First-principles data

LDA predicts that hexagonal Co2Ge (space group P63/mmc) has a density of states within about 0.2 eV of the Fermi level of 1.057 states/eV per atom.

r²SCAN predicts that tetragonal NiRu2 (space group #129) has a lattice constant a of 2.650 Å, a lattice constant c of 10.79 Å, a density of 11.43 g/cm³, a mean distance to the nearest neighbour of 2.557 Å, a shortest distance from Ni to its first shell of neighbours of 2.467 Å and a longest distance from Ni to its first shell of neighbours of 2.650 Å.

SevenNet-0 (machine-learned potential) predicts that tetragonal InLa2O6Ti (space group #123) has a volume of 14 Å³ per atom.

SevenNet-l3i5+D3(BJ) (machine-learned potential) gives monoclinic HfO7TiY2 (space group #8) (biaxially strained by -3% in the (010) plane) a volume of 15 Å³ per atom.

PBEsol gives MoWO5 (space group Cmcm) a volume of 18 Å³ per atom.

GW (G0W0@PBE) predicts that orthorhombic ordered Sn0.5Si0.5O2 (space group #31) (biaxially strained by +1.5% in the (100) plane) has a computed band gap of 3.7 eV.

PBEsol predicts that cubic ordered Mg0.75Cd0.25O (space group #221) (biaxially strained by -1% in the (110) plane) has an energy relative to the unstrained cell of 2.310 meV/atom and a mean in-plane stress, positive in tension of -3.197 GPa.

PET-OMAD-S+D3(BJ) (machine-learned potential) gives gamma-Si3N4 (space group Fd-3m) a volume of 8 Å³ per atom. Experiment gives Si3N4 (P63/m) a volume of 10.40 Å³/atom (295 K, diffraction).

revPBE gives tetragonal Ag2Na2SeTe (space group #99) (remark: doubtful: it includes the strain energy of another functional's geometry) a formation energy of -0.5 eV per atom.

vdW-DF2 gives monoclinic ordered NbS1.5Se0.5 (space group #6) a density of states within about 0.2 eV of the Fermi level of 0.913 states/eV per atom.

GFN1-xTB (tight binding) gives monoclinic Co3Ni2Si10 (space group #12) ([100] axis strained uniaxially by -3%) a volume of 14 Å³ per atom.

PBE predicts that Ba2FeWO6 (space group Fm-3m) (-1% biaxial strain in the (001) plane) has a density of states within about 0.2 eV of the Fermi level of 0.222 states/eV per atom, a spin polarisation near the Fermi level of -100 % and a largest spin moment on one atom of 3.705 μB. In experiments on unstrained Ba2FeWO6 (I4/m), the ordered moment is 3.49 μB (for Fe, 10 K, neutron powder diffraction).

MACE-MPA-0 (machine-learned potential) predicts that monoclinic Ni5Pd3 (space group #10) (+2.25% shear deformation between [100] and [010]) has an energy relative to the unstrained cell of 1.876 meV/atom and a shear stress of 2.101 GPa.

r²SCAN gives shandite (Ni3Pb2S2) a formation energy of -0.4 eV per atom.

PBEsol predicts that trigonal MnSb2Si (space group #156) (biaxially strained by +3% in the (0001) plane) has a density of states within about 0.2 eV of the Fermi level of 0.480 states/eV per atom, a mean Fermi velocity of 4.263 10⁵ m/s, a spin polarisation near the Fermi level of -31.37 % and a largest spin moment on one atom of 3.429 μB.

HSE06@PBE predicts that hexagonal AlGaIn2S6 (space group #187) has a computed band gap of 1.3 eV.